DFT results

| crystal | symmetry | functional | remark | result | measured |
|---|---|---|---|---|---|
| franklinite (zinc ferrite) | - | r2SCAN | - | bulk modulus 183 GPa | bulk modulus = 182.4 GPa (from ultrasonic elastic constants of Li et al.) |
| Rb2TeSe4 | C2/m | r2SCAN | - | volume 33 Å³ per atom | - |
| Pd15La16GeSb32 (112) | I-42m | r2SCAN+rVV10 | - | surface energy 0.9 J/m² | - |
| AgSbBr4 | C2/c | G0W0 from r2SCAN (with r2SCAN's spin-orbit coupling added) | - | calculated least direct gap by G0W0 with spin-orbit coupling 3.24 eV; calculated excess of the least direct gap over the band gap by G0W0 with spin-orbit coupling 0.13 eV | - |
| rubidium tin bromide (RbSnBr3) | Pnma | rev-vdW-DF2 | - | calculated least direct gap 2.37 eV | - |
| Hg2Pd3K (20-21) | P6/mmm | r2SCAN | - | work function 3.8 eV | - |
| GaMg3Ba | I4mm | r2SCAN | - | shear modulus 20 GPa; Young's modulus 51 GPa | - |
| HoH2Cl | R-3m | HSE06 | 4f levels left out | calculated band gap 2.5 eV | - |